First-principles data

NiHfO<sub>3</sub> (R3c, #161) / SevenNet-l3i5 (machine-learned potential) / lowest optical phonon frequency at Γ (imaginary shown as negative): 127.3 cm^-1
HfSe2 (P42/nmc), at 0.5 GPa / DFT-PBE / V/N: 23.8 Å³ per atom
V2AlC MAX phase (P63/mmc), at 3 GPa / DFT-PBE / electronic density of states near the Fermi level (within about 0.2 eV): 0.565 states/eV per atom
Ag<sub>2</sub>MnSi (Fm-3m, #225) / DFT-r2SCAN / magnetization M: 1.09 μB/atom
Nb<sub>2</sub>S<sub>5</sub> (I4/mmm, #139) / SevenNet-l3i5 (machine-learned potential) / incompressibility: 53 GPa
Li6S2HBr (C2) / DFT-PBEsol / conduction-band effective mass: 0.50 m_e
ScYO<sub>3</sub> (P3m1, #156) / SevenNet-0 (machine-learned potential) / V/N: 12.7 Å³ per atom
ZnTe (P6<sub>4</sub>22, #181), +2.25% (0001) biaxial strain, out-of-plane dimension fixed / HSE06@PBE / calculated direct gap E<sub>g</sub>,dir: 0.885 eV [expt.: unstrained ZnTe (F-43m): band gap = 2.26 eV (bulk)]
HfZrCN (R3m) / SevenNet-l3i5 (machine-learned potential) / V/N: 12.4 Å³ per atom
LuTiSeO<sub>6</sub> (P312, #149), under an applied pressure of 8 GPa / SevenNet-l3i5 (machine-learned potential) / V/N: 11.4 Å³ per atom
Ge<sub>4</sub>STe<sub>3</sub> (Pm, #6), +1% strain applied along the [001] axis / rev-vdW-DF2 / calculated band gap E<sub>g</sub>: 0.26 eV
hcp Al (P63/mmc) / DFT-PBEsol / V/N: 16.3 Å³ per atom [expt.: Al (Fm-3m): volume = 16.60 Å³/atom (diffraction)]
Sc<sub>3</sub>Al<sub>2</sub>GaN<sub>6</sub> (Pmm2, #25), at the lattice parameters of Sc<sub>3</sub>Al<sub>2</sub>InN<sub>6</sub> / DFT-r2SCAN / harmonic average of the effective mass of holes over crystal directions: 0.445 m_e
wurtzite InSb (P6<sub>3</sub>mc, #186), +0.5% isotropic strain within the (11-20) plane / PBE+D3(BJ) / energy relative to the unstrained structure: 0.342 meV per atom / half-trace of the in-plane stress tensor (compression negative): 0.366 GPa
CaMgFeH<sub>6</sub> (F-43m, #216) / DFT-PBE / formation energy from the elements: -0.41 eV/atom
TiSiO<sub>4</sub> (P2, #3), [100], [001] shear strain component = +3% / DFT-r2SCAN / calculated direct gap E<sub>g</sub>,dir: 4.525 eV
Fe<sub>7</sub>CoNi<sub>6</sub> (P4/mmm, #123), ε = +2.4% along [001], all other strain components zero / MACE-MPA-0 (machine-learned potential) / energy relative to the unstrained structure: 5.572 meV per atom / uniaxial stress (tension positive): 6.433 GPa
rock-salt KBr (Fm-3m) / DFT-PBEsol (remark: without LO-TO splitting) / highest-frequency Γ mode without LO–TO splitting: 112 cm^-1 [expt.: KBr (Fm-3m): highest zone-centre phonon = 115 cm⁻¹ (film, far-infrared transmission)]
BaSrGa<sub>4</sub> (Pmmm, #47), at the lattice parameters of BaCaGa<sub>4</sub> / DFT-PBEsol / electronic density of states near the Fermi level (within about 0.2 eV): 0.520 states/eV per atom
Zn4SSe2Te (P3m1) / DFT-PBEsol / formation energy from the elements: -0.60 eV/atom
ScNiAs (F-43m, #216) / MACE-MPA-0 (machine-learned potential) / formation energy from the elements: -0.98 eV/atom
Pb<sub>2</sub>GeSe<sub>3</sub> (P3m1, #156), 17% unlike-species pairs, P3m1 ordering / PET-MAD-S 1.6 (machine-learned potential) / formation energy from the elements: -0.48 eV/atom
CdHgMg<sub>2</sub>Se<sub>4</sub> (Pmm2, #25) / DFT-r2SCAN / conduction-band effective mass: 0.14 m_e
TaCu (P-6m2, #187) / BLYP / calculated band gap E<sub>g</sub>: 0.00 eV